r²SCAN predicts that MoAlGe (Fdd2) has a volume of 15 Å³/atom.
r²SCAN gives the (100) surface of monoclinic Fe13Co2 (C2/m) a surface energy of 2.7 J/m2.
TASK gives LiAg4F7 (P1) a calculated excess of the least direct gap over the band gap in TASK of 0.08 eV.
r2SCAN+U gives orthorhombic Co2Mn3O8 (Pmn21) a volume of 10 Å³/atom. Experimentally, it has a volume of 10.16 Å³/atom (diffraction).
r²SCAN predicts that orthorhombic Zr3IrN (Cmcm) has a density of 9.41 g/cm³, an energy above competing phases of -16 meV/atom, a cohesive energy of 7.07 eV/atom and a states at Fermi level of 0.50 per eV per atom.
HSEsol gives BiSbTe (Pnma) (remark: the crystal is unstable) an energy given off on taking up O2 of 4.78 eV per molecule.
r²SCAN predicts that tetragonal Ti2Si (I4/mcm) has an energy given off on taking up H2 of 1.81 eV per molecule and a mass that the first step takes up as H2 of 0.81 %.
HSE gives SeS7 (C2/c) a calculated band gap of 2.8 eV.
r2SCAN+U gives rhombohedral Mn3W(PO4)6 (R3) a shear modulus of 57 GPa and a Young's modulus of 136 GPa.
r²SCAN gives the (121) surface of orthorhombic TaVMo (Imma) a surface energy of 3.2 J/m2.
HSE predicts that CuPt-ordered In0.5Ga0.5P has a calculated band gap of 1.5 eV. Experimentally, In0.5Ga0.5P (R3m) has a band gap of 1.85 eV (CuPt-ordered, 298 K, ordered alloy, smallest gap observed).
r²SCAN gives MnOs (Pm-3m) a shear modulus of 141 GPa and a Young's modulus of 359 GPa.